Computed values

At the HISS level, ThSi2-type yttrium disilicide [I4_1/amd] shows an atomic volume of 18.9 Å3/atom. Measurements on YSi2 (P6/mmm) find a volume of 17.71 Å³/atom (diffraction).
According to PBEsol+DMFT, NbNi [Pm-3m] has a largest long-lived d-shell local moment in the paramagnetic state of 0.207 μ_B, an instantaneous d-shell moment (maximum over sites) of 1.778 μ_B and a ratio of the quasiparticle effective mass to the band mass of 1.346.
According to MS0, Ru6AgCo [P2/m] (remark: doubtful: it includes the strain energy of another functional's geometry) has an E_form of 0.23 eV/atom.
At the r²SCAN+rVV10 level, C3H6O [P21/c] (at 6 GPa) shows an atomic volume of 6.3 Å3/atom. Experimentally, C3H6O (P21/c) at ambient pressure has a volume of 8.99 Å³/atom (240 K, diffraction).
At the DFT-HSE06 level, Nb2CaS6 [C2/m] (-3% strain along the [100] axis, no transverse cell relaxation) shows a nearest-neighbor distance averaged over all atoms of 2.346 Å, a minimum distance from Nb to its nearest neighbors of 2.240 Å and a longest Nb bond length in the first coordination shell of 2.753 Å.
At the r²SCAN+rVV10 level, Rh5Fe3 [P4/mmm] shows a DOS within ~0.2 eV of E_F of 1.286 states/eV per atom, a spin polarisation of the electronic states near the Fermi level of -4.30 % and a max. atomic spin moment m_s of 3.073 μ_B.
According to DFT-PBEsol, CuNiRh4 [P3m1] has a magnetic moment of 0.24 μ_B/atom.
At the mBEEF level, WMnAg2O6 [R3] shows an onset of the high-absorption region (α ≥ 10/μm) of 2.136 eV, a reflectivity R(λ = 589 nm) of 29.91 %, a refractive index at a wavelength of 589 nm of 3.353, a k (589 nm) of 0.430, a refractive index at a wavelength of 193 nm of 1.620 and a k (193 nm) of 1.061.
According to vdW-DF-C09, NiCuO2 [Pmmm] has a DOS within ~0.4 eV of E_F of 0.561 states/eV per atom.
According to PET-OMat-S (machine-learned potential), RhV [Cmmm] (-2% isotropic strain within the (001) plane) has a strain energy of 13.52 meV per atom and a half-trace of the in-plane stress tensor (compression negative) of -8.038 GPa.
At the r²SCAN+D3(BJ) level, C5H4N2O3Se2 [P-1] (at 2 GPa) shows an atomic volume of 10.6 Å3/atom.
According to DFT (LDA), TiPt2S2Se4 [P3m1] (at 0.5 GPa) has an atomic volume of 18.8 Å3/atom.